Computed values

cubic perovskite PbSnO$_{3}$ (space group Pm-3m, no. 221) / HSE06@PBE / computed band gap 2.72 eV [experimental value: PbSnO3 (Fd-3m): band gap 2.8 eV (powder, UV-vis diffuse reflectance)]
CsCuF$_{2}$ (space group R-3m, no. 166) / DFT-PBE / formation energy -1.55 eV/atom